Simulation summary

According to PET-OMat-S (machine-learned potential), TiNbAlC (P-3m1) (-1.5% uniaxial strain along [0001]) has a volume per atom of 14.3 Å3/atom.
At the MACE-MPA-0 (machine-learned potential) level, monoclinic Ge2BiSb3Te8 (Cm, No. 8) (-0.8% axial strain in the [100] direction) shows a volume per atom of 34.1 Å3/atom.
At the MACE-MPA-0 (machine-learned potential) level, WO3 (P1) (-0.75% biaxial strain in the (001) plane) (remark: doubtful) shows a volume per atom of 16.5 Å3/atom. When unstrained WO3 (P21/c) is measured, the volume is 13.22 Å³/atom (diffraction).
At the SevenNet-l3i5 (machine-learned potential) level, CuNi2O3 (C2/m) (-2.4% uniaxial strain along [001]) shows a volume per atom of 9.4 Å3/atom.
According to PET-OMAD-S (machine-learned potential), hexagonal Nb5N6 (P6_3/mcm, No. 193) (+3.6% axial strain in the [11-20] direction) has a volume per atom of 11.1 Å3/atom. Measurements on unstrained Nb5N6 (P63/mcm) find a volume of 11.02 Å³/atom (diffraction).
According to GFN1-xTB (tight binding), hexagonal BP (P6_3/mmc, No. 194) has a volume per atom of 15.7 Å3/atom. Experiment gives BP (F-43m) a volume of 11.68 Å³/atom (diffraction).
At the DFT (PBE) level, monoclinic MnFe5Co (Cm, No. 8) (+1% equibiaxial strain in (100)) shows a volume per atom of 11.6 Å3/atom.
At the DFT (PBEsol) level, trigonal Ga2AlBN4 (P3m1, No. 156) (P = 4 GPa) shows a volume per atom of 9.6 Å3/atom.
According to PET-MAD-S 1.6 (machine-learned potential), trigonal Ca2SbCl (P3m1, No. 156) has a volume per atom of 34.1 Å3/atom.
According to GFN1-xTB (tight binding), NbWS4 (Cm) has a volume per atom of 16.3 Å3/atom.
According to PET-OMat-S (machine-learned potential), Co3Pd (P-3m1) (+1.5% uniaxial strain along [0001]) has a volume per atom of 12.2 Å3/atom.
According to DFT-LDA, Ru (Fm-3m) has a volume per atom of 13.1 Å3/atom. Measurements on Ru (P63/mmc) find a volume of 13.57 Å³/atom (diffraction).
According to DFT (PBE), rhombohedral YSc2In2N5 (R3m, No. 160) (+1.5% equibiaxial strain in (0001)) has a volume per atom of 13.0 Å3/atom.
According to MACE-MPA-0 (machine-learned potential), hexagonal Pt6GeSi2 (P-62m, No. 189) has a volume per atom of 15.1 Å3/atom.
At the PET-MAD-S 1.6 (machine-learned potential) level, monoclinic HfWO4 (P2_1, No. 4) (-1.5% equibiaxial strain in (001)) shows a volume per atom of 10.7 Å3/atom.
At the DFT (PBEsol) level, rhombohedral InGaAsSb (R3m, No. 160) (+0.75% axial strain in the [11-20] direction) shows a volume per atom of 28.5 Å3/atom.
At the DFT (r2SCAN) level, trigonal Sr3SiS (P3m1, No. 156) shows a volume per atom of 35.1 Å3/atom.
According to DFT (PBEsol), tetragonal RuCuAl (I4mm, No. 107) has a volume per atom of 12.9 Å3/atom.
At the DFT (PBEsol) level, tetragonal KLaHf2O6 (I-42m, No. 121) shows a volume per atom of 13.5 Å3/atom.
According to DFT (PBEsol), orthorhombic CdHg4STe4 (Imm2, No. 44) has a volume per atom of 33.2 Å3/atom.
At the CHGNet 0.3.0 (machine-learned potential) level, trigonal SrZn2Sb2 (P-3m1, No. 164) shows a volume per atom of 28.0 Å3/atom. As measured, it has a volume of 27.06 Å³/atom (diffraction).
At the PET-MAD-S 1.6 (machine-learned potential) level, monoclinic TaVO5 (P2/m, No. 10) (remark: doubtful: it relaxed to a cell whose proportions differ from the given one's by over 8%) shows a volume per atom of 15.6 Å3/atom. As measured, TaVO5 (Pnma) has a volume of 16.19 Å³/atom (diffraction).
According to r2SCAN+rVV10, rhombohedral CoNi4Si10 (R-3m, No. 166) has a volume per atom of 12.7 Å3/atom.
At the DFT (r2SCAN) level, orthorhombic CuAgCr2Ti2S8 (Imm2, No. 44) (+3% axial strain in the [100] direction) shows a volume per atom of 18.6 Å3/atom.
At the PET-MAD-S 1.6 (machine-learned potential) level, tetragonal TiWO4 (I-4m2, No. 119) (-2.25% equibiaxial strain in (001)) shows a volume per atom of 10.8 Å3/atom.
At the PET-MAD-S 1.6 (machine-learned potential) level, MgCdSeTe (P3m1) shows a volume per atom of 31.1 Å3/atom.
According to DFT-LDA, hexagonal Ti6GaBSb (P-6, No. 174) has a volume per atom of 15.1 Å3/atom.
According to DFT (PBE), fluorite-type PtIn2 has a volume per atom of 22.5 Å3/atom. In the lab, it shows a volume of 21.48 Å³/atom (diffraction).
According to DFT-LDA, hexagonal Cu3S2Se (P-6m2, No. 187) has a volume per atom of 17.1 Å3/atom.
According to PBEsol+SOC, hcp Ta has a volume per atom of 18.1 Å3/atom. Experiment gives Ta (P-421m) a volume of 18.41 Å³/atom (diffraction).
According to DFT (PBE), Al3P2As (P3m1) (+0.75% uniaxial strain along [1-100]) has a volume per atom of 21.8 Å3/atom.
At the DFT (PBEsol) level, rhombohedral HfSiC2 (R3m, No. 160) shows a volume per atom of 13.0 Å3/atom.